Within HSE06@PBE, Ga3AlN4 (Pm, No. 6) (uniaxial strain ∥ [010]: +2.4%) is found to have a calculated band gap of 3.59 eV. Measurements on Ga3AlN4 (alloy, P63mc) find a band gap of 3.95 eV (film, 106 nm, 300 K, spectroscopic ellipsometry).
NaCaNbBiO6 (F-43m) was studied in MACE-MPA-0 (machine-learned potential), where its min. optical phonon freq. at Γ (imag. as negative) equals -220.2 cm-1.